First-principles data

[hybrid DFT (HSE06)] VWB2 (Amm2), at 10 GPa: average volume per atom = 9.3 Å³/atom
[DFT-PBEsol] HfScCu (P4/mmm): average volume per atom = 18.3 Å³/atom
[vdW-DF] Zr2HfNbSe8 (C2/m): average volume per atom = 26.9 Å³/atom
[DFT (r2SCAN)] ScGaAl2N4 (Pm): average volume per atom = 11.6 Å³/atom
[PET-OMat-S (machine-learned potential)] Ga3BP3Sb (Amm2): average volume per atom = 20.3 Å³/atom
[hybrid DFT (HSE06)] SrSnTe2 (Cm): average volume per atom = 36.0 Å³/atom
[PET-MAD-S 1.6 (machine-learned potential)] Y2LaGaN (P4/mmm): average volume per atom = 23.2 Å³/atom
[BEEF-vdW] FeTl3 (P4_2/mnm): average volume per atom = 26.8 Å³/atom
[DFT-PBEsol] β-Si3N4, -1% [0001] uniaxial strain: average volume per atom = 10.4 Å³/atom; vs lab value: unstrained Si3N4 (P63/m): volume = 10.39 Å³/atom (200 K, diffraction)
[DFT-PBEsol] ZnAu (P-3m1), 3 + 3 superlattice: average volume per atom = 15.6 Å³/atom; vs lab value: ZnAu (Pm-3m): volume = 15.58 Å³/atom (diffraction)
[MACE-MPA-0+D3(BJ) (machine-learned potential)] Cd2SiS4 (I-42m): average volume per atom = 23.8 Å³/atom
[DFT (r2SCAN)] SrHgF4 (P4/nmm), (2+2) SL: average volume per atom = 15.3 Å³/atom